Simulation summary

Crystal, Symmetry, System, Functional, Remark, Volume [Å³/atom], expt.
MgHg₃S₂Te₂, R3m, -, hybrid DFT (HSE06), -, 30.1, -
InGaAl2P2Sb2, P2, -, PET-MAD-S 1.6 (machine-learned potential), -, 25.9, -
zinc blende CdO, -, -, revTPSS, -, 16.7, CdO (Fm-3m): volume = 12.94 Å³/atom (diffraction)
Ti₂RuAl₅, Cmmm, -, DFT (PBEsol), -, 14.9, -
ZrPd₃, I4/mmm, -, DFT (PBEsol), -, 15.8, ZrPd3 (P63/mmc): volume = 15.74 Å³/atom (diffraction)
Zr₄In₂BO, P-3m1, -, DFT (PBEsol), -, 18.2, -
Co₃Ge, Pm-3m, -, DFT (LDA), doubtful, 10.5, -
In₂CF₂, P-3m1, -, optB88-vdW, -, 13.8, -
Ti₄Ni₄In₂BiSb, I-4, -, PET-OMat-S (machine-learned potential), -, 17.8, -
ordered In₀.₇₅Ga₀.₂₅P, R3m, -, DFT (PBEsol), -, 24.1, -
B4 MgSe, -, -, SCAN, -, 26.1, -
BaRh3Sn2, P6/mmm, -, DFT (r2SCAN), -, 21.1, -
Cu₃AsSe₃S, R3m, at 1 GPa, DFT (LDA), -, 19.5, -
CaMg₂Cd₂, I4/mmm, -, PET-OMat-S (machine-learned potential), -, 26.1, -
Sc2ZnGeO6, R3, -, optB86b-vdW, -, 11.0, -
TiV2C2, C2/m, -, DFT (PBEsol), doubtful: it relaxed to a cell whose proportions differ from the given one's by over 8%, 10.8, -